{"compound": "Ni₃Pd", "space_group": "#65", "system": "at 4 GPa", "method": "GGA-PBE", "volume per atom [Å^3/atom]": 12}
{"compound": "Ge₂Sb₂Se₂Te₃", "space_group": "#8", "system": "biaxial ε_∥ = +1.5%, (001) plane", "method": "GGA-PBE", "volume per atom [Å^3/atom]": 32}
{"compound": "Ni₃Fe", "space_group": "#139", "method": "MACE-MPA-0 (machine-learned potential)", "volume per atom [Å^3/atom]": 11, "observed": "Ni3Fe (Pm-3m): volume 11.14 Å³/atom (diffraction)"}
{"compound": "Sn5SSe9", "space_group": "P3m1", "method": "PBE+D3(BJ)", "volume per atom [Å^3/atom]": 25}
{"compound": "LuSbAs", "space_group": "C2", "system": "-1.5% uniaxial strain along [010]", "method": "PET-OMat-S (machine-learned potential)", "volume per atom [Å^3/atom]": 24}
{"compound": "WAl5", "space_group": "P6322", "method": "r2SCAN meta-GGA", "volume per atom [Å^3/atom]": 15}
{"compound": "Cu₂SbBr", "space_group": "#156", "method": "PET-OMat-S (machine-learned potential)", "volume per atom [Å^3/atom]": 23}
{"compound": "GeSi₂O₆", "space_group": "#5", "method": "rigid-ion Morse (force field)", "volume per atom [Å^3/atom]": 14}
{"compound": "zinc-blende SiGe", "method": "GFN1-xTB (tight binding)", "volume per atom [Å^3/atom]": 23}
{"compound": "Al₂O₂Se", "space_group": "#139", "method": "GGA-PBEsol", "volume per atom [Å^3/atom]": 12}
{"compound": "Ba₂RuNbO₆", "space_group": "#123", "system": "+3% strain applied along the [110] axis", "method": "GGA-PBEsol", "volume per atom [Å^3/atom]": 13}
{"compound": "K₃Ni₂F₉", "space_group": "#194", "method": "PBE+U", "volume per atom [Å^3/atom]": 15}
{"compound": "Co₃Ag", "space_group": "#187", "method": "GGA-PBEsol", "volume per atom [Å^3/atom]": 12}
{"compound": "HfTi2VO8", "space_group": "P2", "method": "GGA-PBE", "volume per atom [Å^3/atom]": 12}
{"compound": "Cu₂FeMo₂O₈", "space_group": "#2", "method": "PBE+U", "volume per atom [Å^3/atom]": 11}
{"compound": "SnC₈Si", "space_group": "#8", "method": "GGA-PBE", "volume per atom [Å^3/atom]": 8}
{"compound": "LaAlO3", "space_group": "P3m1", "method": "SevenNet-l3i5 (machine-learned potential)", "volume per atom [Å^3/atom]": 14, "observed": "LaAlO3 (Pm-3m): volume 11.08 Å³/atom (diffraction)"}
{"compound": "NbRu₃O₈", "space_group": "#65", "system": "biaxial ε_∥ = -2%, (100) plane", "method": "GFN1-xTB (tight binding)", "volume per atom [Å^3/atom]": 10}
{"compound": "In2GaAlP4", "space_group": "Fmm2", "method": "PET-OMat-S (machine-learned potential)", "volume per atom [Å^3/atom]": 23}
{"compound": "Cd₂Hg₂S₃Se", "space_group": "#156", "method": "rev-vdW-DF2", "volume per atom [Å^3/atom]": 27}
{"compound": "Ni₆BAs₂", "space_group": "#189", "method": "DFT-LDA", "volume per atom [Å^3/atom]": 10}
{"compound": "RuSn₂", "space_group": "#136", "method": "GGA-PBE", "volume per atom [Å^3/atom]": 25, "observed": "RuSn2 (I4/mcm): volume 19.37 Å³/atom (diffraction)"}
{"compound": "SnSiC₂", "space_group": "#156", "system": "P3m1 ordering, 12% unlike pairs", "method": "PET-MAD-S 1.6 (machine-learned potential)", "volume per atom [Å^3/atom]": 13}
{"compound": "TaNbMo₂Al₁₂", "space_group": "#47", "system": "biaxial ε_∥ = +1.5%, (001) plane", "method": "GGA-PBEsol", "volume per atom [Å^3/atom]": 16}
{"compound": "GaAlP₂", "space_group": "#115", "method": "GFN1-xTB (tight binding)", "volume per atom [Å^3/atom]": 22}
{"compound": "akimotoite (MgSiO3)", "space_group": "R-3", "system": "+2% uniaxial strain along [0001]", "method": "rigid-ion Morse (force field)", "volume per atom [Å^3/atom]": 9, "observed": "unstrained MgSiO3 (R-3): volume 8.75 Å³/atom (diffraction)"}
{"compound": "alpha-Hf", "method": "GGA-PBEsol", "volume per atom [Å^3/atom]": 22, "observed": "volume 22.35 Å³/atom (diffraction)"}
{"compound": "W₄Mo₃N₇", "space_group": "#187", "system": "P6̄m2 ordering, 7% unlike pairs", "method": "PET-OMat-S (machine-learned potential)", "volume per atom [Å^3/atom]": 10}
{"compound": "SnSrHf₂O₆", "space_group": "#38", "method": "vdW-DF", "volume per atom [Å^3/atom]": 15}
{"compound": "SiGeC14", "space_group": "Imm2", "system": "-0.75% biaxial strain in the (100) plane", "method": "CHGNet 0.3.0 (machine-learned potential)", "volume per atom [Å^3/atom]": 7}
{"compound": "InAlPAs", "space_group": "Pmm2", "method": "r2SCAN meta-GGA", "volume per atom [Å^3/atom]": 24}
{"compound": "ScIn₂P₂As", "space_group": "#187", "method": "DFT-LDA", "volume per atom [Å^3/atom]": 26}